Calculations on ZnGa2SnN4 [I-4, No. 82] with MACE-MPA-0+D3(BJ) (machine-learned potential) yield a volume of 12.5 Å³ per atom.
Calculations on InGaNBi [Pm] with PET-OMat-S (machine-learned potential) yield a volume of 22.5 Å³ per atom.
Calculations on LiRh2Al [Fm-3m] with optB86b-vdW yield a volume of 12.7 Å³ per atom.
Calculations on CsPbSe3 [P-1, No. 2] with PBEsol yield a volume of 36.2 Å³ per atom.
With r2SCAN, we obtain for Sc3Co2Sn [P4/mmm, No. 123] (remark: doubtful: it relaxed to a cell whose proportions differ from the given one's by over 8%) a volume of 18.0 Å³ per atom.
Calculations on MgCN2 (magnesium carbodiimide) [R-3m, No. 166] (at a pressure of 16 GPa) with LDA yield a volume of 9.4 Å³ per atom.
With PBEsol, we obtain for Ta2NbRh [P4/mmm, No. 123] a volume of 16.4 Å³ per atom.
Calculations on Ta2Ti [I4/mmm, No. 139] with PBEsol yield a volume of 17.3 Å³ per atom.
In the lab, unstrained InSb (F-43m) shows a volume of 33.98 Å³/atom (diffraction). With HSE06, we obtain for super-Cmcm indium monoantimonide (ε_[100] = +2.4%, uniaxial) a volume of 28.5 Å³ per atom.
Calculations on Ta2WO8 [Cm, No. 8] (biaxially strained by +2.25% in the (001) plane) with HSE06 yield a volume of 14.2 Å³ per atom.
Calculations on FeBr4 [Cmmm, No. 65] with LDA yield a volume of 22.2 Å³ per atom.
With r2SCAN, we obtain for PtNiGe2Si2 [R-3m, No. 166] a volume of 15.7 Å³ per atom.